DFT results

| crystal | symmetry | system | method | result | observed |
|---|---|---|---|---|---|
| HfZr4N5 | C2/m | V_Zr^0 (site 2 of 2), 30-atom supercell | rev-vdW-DF2 | density of states within about 0.4 eV of the Fermi level 0.271 states/eV per atom | - |
| TaMoN | P4/nmm | - | LDA | density of states within about 0.4 eV of the Fermi level 0.291 states/eV per atom | - |
| PtNiSi2 | Pmc21 | Cu_Ni, 1/8 substitution | PBE | density of states within about 0.4 eV of the Fermi level 0.275 states/eV per atom | - |
| Ta2V2C3N | Fmm2 | - | r2SCAN | density of states within about 0.4 eV of the Fermi level 0.750 states/eV per atom; energy of mixing from TaVN2 and TaVC2 in the Pmm2 structure 33.62 meV/atom | - |
| TaMoS4 | P-6m2 | Re_Ta, 1/4 substitution | PBE | density of states within about 0.4 eV of the Fermi level 0.174 states/eV per atom | - |
| MoVS4 | P-3m1 | Al_V, 25% Al substitution | AM05 | density of states within about 0.4 eV of the Fermi level 0.359 states/eV per atom; spin polarisation near the Fermi level -2.07 %; net spin moment of the cell 0.451 μB; largest spin moment on one atom 0.137 μB | - |
| Be2TaVB2 | P-6m2 | Mo_V, 1/4 substitution | PBEsol | density of states within about 0.4 eV of the Fermi level 0.182 states/eV per atom | - |
| Fe3Co2Ni7 | Pmm2 | Pt_Ni (site 4 of 7), 14.3% Pt substitution | PBEsol | density of states within about 0.4 eV of the Fermi level 0.845 states/eV per atom; spin polarisation near the Fermi level -46.30 %; net spin moment of the cell 15.64 μB; largest spin moment on one atom 2.873 μB | - |
| Fe3Co2Ni | P4/mmm | - | PBE | density of states within about 0.4 eV of the Fermi level 0.984 states/eV per atom; spin polarisation near the Fermi level -69.37 %; largest spin moment on one atom 2.793 μB | - |
| ScInNb2S4Se4 | Cm | - | vdW-DF-cx | density of states within about 0.4 eV of the Fermi level 0.260 states/eV per atom | - |
| Zn2La | Fd-3m | Al_Zn, 6.25% Al substitution | WC | density of states within about 0.4 eV of the Fermi level 0.535 states/eV per atom | - |
| Ta2W | P4/mmm | neutral W vacancy, 24-atom cell | PBE | density of states within about 0.4 eV of the Fermi level 0.979 states/eV per atom | - |
| LiTi3S6 | P-3m1 | V_S^0 (site 3 of 3), 40-atom supercell | optB88-vdW | density of states within about 0.4 eV of the Fermi level 0.459 states/eV per atom | - |
| HfWCGe | R3m | B_C, 1/7 substitution | PBEsol | density of states within about 0.4 eV of the Fermi level 0.408 states/eV per atom | - |
| HfZrTiN3 | P3m1 | - | PBEsol | density of states within about 0.4 eV of the Fermi level 0.339 states/eV per atom | - |
| Si8C7Ge | Pm | Ga_Si (site 1 of 8), 1/16 substitution | GFN1-xTB (tight binding) | density of states within about 0.4 eV of the Fermi level 0.021 states/eV per atom | - |
| W4Ge3Si5 | Amm2 | V_W^0 (next to 1 Ge and 9 Si), 24-atom supercell | r2SCAN | density of states within about 0.4 eV of the Fermi level 0.204 states/eV per atom | - |
| Cu2Zn | I4/mmm | O_i^0, 27-atom supercell | LDA | density of states within about 0.4 eV of the Fermi level 0.257 states/eV per atom | - |
| PtNi3Al4 | P4/mmm | Ag_Ni (site 2 of 2), 8.33% Ag substitution | LDA | density of states within about 0.4 eV of the Fermi level 0.392 states/eV per atom | - |
| SiGe7 | R3 | - | r2SCAN | density of states within about 0.4 eV of the Fermi level 0.082 states/eV per atom; energy of mixing from Ge and Si in the R-3 structure 8.025 meV/atom | - |
| Zr2Nb3CN4 | Cm | Nb_Zr^0 (next to 6 N), 30-atom supercell | PBEsol | density of states within about 0.4 eV of the Fermi level 0.349 states/eV per atom | - |
| TaNbW2C4 | P3m1 | V_W^0 (site 1 of 2), 32-atom supercell | PBEsol | density of states within about 0.4 eV of the Fermi level 0.230 states/eV per atom | - |
| IrCo3 | P-6m2 | Mn substituting for Ir, 25% Mn | r2SCAN | density of states within about 0.4 eV of the Fermi level 0.819 states/eV per atom; spin polarisation near the Fermi level -49.98 %; net spin moment of the cell 26.56 μB; largest spin moment on one atom 3.329 μB | - |
| CoNiSi4 | R-3m | - | PBEsol | density of states within about 0.4 eV of the Fermi level 0.203 states/eV per atom | - |
| InAlBAs3 | P3m1 | Hg substituting for In, 1 in 4 | rev-vdW-DF2 | density of states within about 0.4 eV of the Fermi level 0.110 states/eV per atom | - |
| AgFeGa4Se8 | P1 | Bi_Se (site 2 of 4), 1/16 substitution | PBE | density of states within about 0.4 eV of the Fermi level 0.317 states/eV per atom; spin polarisation near the Fermi level -28.64 %; net spin moment of the cell 8.628 μB; largest spin moment on one atom 3.250 μB | - |
| CuO | F-43m | N_O, 6.25% N substitution | PBEsol | density of states within about 0.4 eV of the Fermi level 0.998 states/eV per atom | - |
| AlB2-type MnB2 | P6/mmm | - | LDA | density of states within about 0.4 eV of the Fermi level 0.312 states/eV per atom; largest spin moment on one atom 2.092 μB | ordered moment 2.6 μB (for Mn, by neutron diffraction) |
| Ba2RuNbO6 | P4/mmm | N_O (next to 2 Nb), 8.33% N substitution | revPBE | density of states within about 0.4 eV of the Fermi level 0.284 states/eV per atom; spin polarisation near the Fermi level -18.04 % | - |
| WMoSi4 | P21/m | Bi_Si (next to 3 Mo, 5 Si and 2 W), 6.25% Bi substitution | r2SCAN | density of states within about 0.4 eV of the Fermi level 0.151 states/eV per atom | - |
| Ca2Si3C | R32 | - | PBE | density of states within about 0.4 eV of the Fermi level 0.295 states/eV per atom | - |
| rock-salt TiN | Fm-3m | O_N, 25% O substitution | PBEsol | density of states within about 0.4 eV of the Fermi level 0.461 states/eV per atom | - |